Computed values

calcite-type GaBO₃ / r2SCAN / energy of formation -2.33 eV per atom
intermetallic FeNiPt [Imm2] / r2SCAN / energy of formation -0.23 eV per atom
Mg6TiO8 [Fm-3m] / HSE06 / energy of formation -2.87 eV per atom
yttrium palladium oxide Y₂Pd₂O₅ [P4₂/m] / r2SCAN / energy of formation -2.42 eV per atom
silver beryllium aluminum oxide AgBe₃AlO₅ [R3m] / r2SCAN / energy of formation -2.64 eV per atom
barium tin sulfide Ba₃SnS₄ [R3m] / r²SCAN+rVV10 / energy of formation -1.98 eV per atom
NO₂F [Aea2] / r²SCAN+rVV10 / energy of formation -0.51 eV per atom
sodium lead nickel oxide Na₂PbNiO₄ [C2/c] / r2SCAN / energy of formation -1.36 eV per atom
yttrium tungsten carbide YWC₂ [Pnma] / r2SCAN / energy of formation -0.38 eV per atom
barium gallium niobium nitride Ba₂GaNbN₄ [Cmc2₁] / HSE06 / energy of formation -0.89 eV per atom
zinc scandium titanium nitride ZnSc₈Ti₉N₁₈ [C2/m] / r2SCAN / energy of formation -1.94 eV per atom
ruthenium gallium aluminum silicide Ru₄Ga₂Al₂Si₃ [Pcca] / r2SCAN / energy of formation -0.56 eV per atom
lanthanum rhodium oxide La₂Rh₂O₇ [Fd3̄m] / r2SCAN / energy of formation -2.22 eV per atom
BeSiS₃ [C222₁] / r²SCAN+rVV10 / energy of formation -0.91 eV per atom
W₄B₄Se₁₁S [P3̄m1] / r²SCAN+rVV10 / energy of formation -0.47 eV per atom
TaAsS [Immm] / r²SCAN+rVV10 / energy of formation -0.75 eV per atom
RbNaAu4 [F-43m] / r2SCAN / energy of formation -0.29 eV per atom
iron oxide FeO [Ama2] / r²SCAN+U / energy of formation -1.40 eV per atom [experimental value: FeO (wustite, Fm-3m): formation enthalpy = -63.7 kcal/mol, or -1.38 eV/atom (298 K)]
intermetallic TiCo₆Be₂Ga₃ [Immm] / r2SCAN / energy of formation -0.26 eV per atom
NF₇C [R3m] / HSE06+D3 / energy of formation -1.34 eV per atom
Ti3N5 [I4/m] / r2SCAN / energy of formation -1.40 eV per atom
scandium indium sulfide ScInS₂ [P6₃/mmc] / HSE06 / energy of formation -1.46 eV per atom
intermetallic LiAl₂ [P6₃/mmc] / r2SCAN / energy of formation -0.06 eV per atom
ordered Hf₀.₅Ti₀.₅O₂ [I4₁/amd] / r2SCAN / energy of formation -3.48 eV per atom [experimental value: HfTiO4 (orthorhombic alpha-PbO2 type, disordered, Pbcn): formation enthalpy = -2034 kJ/mol, or -3.513 eV/atom (powder, 298 K, oxide-melt solution calorimetry with tabulated oxide enthalpies)]